Computed values

Calculations on GaAl4Ni [#123] (in the unit cell of NiAl4Si) with DFT-PBEsol yield a lowest optical-branch frequency at the BZ center (negative for an imaginary mode) of 149.5 cm-1. With DFT (LDA), we obtain for MgGe2 [#166] a mean atomic volume of 20.0 A^3/atom. Calculations on AlPtIrTa [#160] with HISS (remark: doubtful: it relaxed to a cell whose proportions differ from the given one's by over 8%) yield a calculated VBM–CBM gap of 0.00 eV. With SG4, we obtain for MgZrN2 [I41/amd] a mean atomic volume of 11.2 A^3/atom. Calculations on 4H-SiC (at 7.5 GPa) with PET-OMAD-S (machine-learned potential) yield a C44 of 149.4 GPa, a VRH Poisson's ratio of 0.202, a longitudinal wave velocity of the polycrystalline aggregate of 12.06 km/s, a transverse sound velocity v_t of the polycrystalline aggregate of 7.370 km/s and a Debye temperature (elastic) of 1124 K. In the lab, SiC (4H, P63mc) at ambient pressure shows a Poisson's ratio of 0.21 (298 K), a longitudinal speed of sound of 13.5 km/s and a Debye temperature of 1300 K (300 K). In the lab, SiC (hexagonal (4H, 6H), P63mc) at ambient pressure shows a C44 of 169 GPa (single crystal, one value given for both 4H and 6H). In the lab, SiC (phase not stated) at ambient pressure shows a transverse speed of sound of 7.8 km/s (ceramic, armour-grade tile, density 3.154 g/cm3, ultrasonic). Calculations on CuCo2Nb [#225] (-0.75% biaxial strain parallel to (001)) with DFT-PBEsol yield a density of states N(E) averaged over approximately E_F ± 0.2 eV of 0.374 states/eV per atom, an average Fermi velocity of 3.516 10⁵ m/s, an energy relative to the unstrained structure of 0.127 meV atom⁻¹ and an average in-plane stress (tensile positive) of -0.167 GPa. With DFT-PBEsol, we obtain for Bi2InO4F [C2/m] a bulk modulus B of 104 GPa. With SevenNet-0 (machine-learned potential), we obtain for CaIn3Zn [I4mm] a bulk modulus B of 38 GPa. Calculations on ordered Mg0.5Hg0.5O [#166] with MACE-MPA-0 (machine-learned potential) yield a bulk modulus B of 87 GPa. With DFT-r2SCAN, we obtain for Pb4MgSe5 [#12] (remark: without LO-TO splitting) a highest phonon wavenumber at q = 0 (without LO–TO splitting) of 190 cm-1. With rVV10, we obtain for Ti3InN [Pm-3m] (+2% biaxial strain in the (001) plane, other dimensions held) an energy relative to the unstrained structure of 8.982 meV atom⁻¹ and an average in-plane stress (tensile positive) of 5.432 GPa. With MACE-MPA-0 (machine-learned potential), we obtain for TaNb2Co2Mo [Cmmm] a formation enthalpy of -0.01 eV per atom. With DFT-HSE06, we obtain for rhombohedral FeBiO3 [#161] (-0.5% uniaxial strain parallel to [0001]) a calculated direct gap E_g,dir of 3.541 eV and a largest local magnetic moment (spin contribution) of 4.064 μ_B. In experiments on unstrained FeBiO3 (rhombohedrally distorted perovskite, R3c), the ordered moment is 4.11 μB (single crystal, for Fe). Calculations on CuCo2Ni3 [#164] (in the unit cell of Ti3Co2Cu) with PBEsol+SOC yield a density of states N(E) averaged over approximately E_F ± 0.2 eV of 2.191 states/eV per atom, a largest local magnetic moment (spin contribution) of 1.974 μ_B and a maximum absolute local orbital moment of 0.161 μ_B. Calculations on PdP2O6 [Pmna] (+3% uniaxial strain along [100]) with DFT-PBEsol yield a mean atomic volume of 13.7 A^3/atom. In the lab, unstrained PdP2O6 (Pmna) shows a volume of 13.41 Å³/atom (diffraction). Calculations on CuMoCo [#129] with PET-OMat-S (machine-learned potential) yield a formation enthalpy of 0.16 eV per atom. With rVV10, we obtain for VNbTa2S8 [#25] a density of states N(E) averaged over approximately E_F ± 0.4 eV of 0.539 states/eV per atom, a spin polarization P close to the Fermi level of -10.88 % and a largest local magnetic moment (spin contribution) of 1.107 μ_B. Calculations on Hg4PbS4Se [#160] (in the unit cell of CdHg4S4Se) with DFT-PBEsol (remark: doubtful: the gap is so narrow that the bands may be crossed or inverted) yield a calculated direct gap E_g,dir of 0.308 eV. With DFT-PBEsol, we obtain for Cu2Nb [#191] (at 12 GPa) a mean atomic volume of 12.6 A^3/atom. Calculations on V2TaMoGe2 [#99] with PET-OMAD-S (machine-learned potential) (remark: doubtful: the cell is unstable against strain in DFT) yield a C11 of 176.5 GPa, a C12 of 270.2 GPa, a C13 of 121.8 GPa, a C33 of 358.6 GPa and a C44 of 64.12 GPa. With HSE12s, we obtain for SnHf2 [#139] a density of states N(E) averaged over approximately E_F ± 0.2 eV of 0.346 states/eV per atom and an average Fermi velocity of 4.304 10⁵ m/s. Calculations on In2Cu3ScO6 [#164] with DFT-PBEsol yield an electron effective mass of 0.51 m0. Calculations on ordered Ga0.25Al0.75P0.75As0.25 [#6] with DD-RSH-CAM yield a calculated VBM–CBM gap of 2.23 eV. Calculations on GaZn2CuTe4 [#121] (+0.8% biaxial strain parallel to (100)) with DFT-r2SCAN yield a calculated direct gap E_g,dir of 1.086 eV. With DFT-PBEsol, we obtain for B1 AlN ((001) plane strained biaxially by +1%, remaining dimensions unchanged) an energy relative to the unstrained structure of 3.030 meV atom⁻¹ and an average in-plane stress (tensile positive) of 5.814 GPa. With WC, we obtain for ordered K0.75Rb0.25ClF [#38] a calculated VBM–CBM gap of 2.71 eV. Calculations on AlCuMg2Se4 [#121] with DFT-PBEsol yield a calculated VBM–CBM gap of 1.37 eV. With DFT-r2SCAN, we obtain for ordered TiSi0.25Ge0.75 [#8] a density of states N(E) averaged over approximately E_F ± 0.4 eV of 0.486 states/eV per atom, a frequency of the highest optical mode at Γ in the computed cell of 384.9 cm-1 and an alloy formation enthalpy from the Cmcm parent compounds TiSi and TiGe of 8.635 meV atom⁻¹. Calculations on Al2In5P7 [#160] with DFT-r2SCAN yield a directional harmonic mean hole mass ⟨1/m_h*⟩⁻¹ of 0.249 m0. With HSE03+SOC, we obtain for InY2Ge [#38] a density of states N(E) averaged over approximately E_F ± 0.2 eV of 0.587 states/eV per atom and an average Fermi velocity of 4.020 10⁵ m/s. With vdW-DF2, we obtain for CoTeI [#59] (at 2 GPa) a mean atomic volume of 27.9 A^3/atom. Calculations on cristobalite-type GeO2 [#92] (+2.25% [100] uniaxial strain, lateral dimensions fixed) with DFT-PBEsol yield a lowest optical-branch frequency at the BZ center (negative for an imaginary mode) of 66.89 cm-1, a relative permittivity ε_r (electronic contribution, averaged over directions) of 2.945 and a direction-averaged n(0) of 1.716. Experiment gives unstrained GeO2 (P42/mnm) an electronic permittivity of 4.4 (along c). Experiment gives unstrained GeO2 (amorphous) a refractive index of 1.6.